Computed values

[HSEsol] ST12 Ge: net magnetization = 0.0 μ_B/atom
[r2SCAN] Bi2O3 (P6_3mc): net magnetization = 0.0 μ_B/atom
[r2SCAN] RbNaCoMnSe3 (C2/c) (remark: the magnetic order is undecided): net magnetization = 0.3 μ_B/atom
[r2SCAN] Mn2CoGa (P42/mnm): net magnetization = 0.0 μ_B/atom; vs lab value: Mn2CoGa (F-43m): net moment = 0.512 μB/atom (at 2 K, by magnetometry, on a single crystal)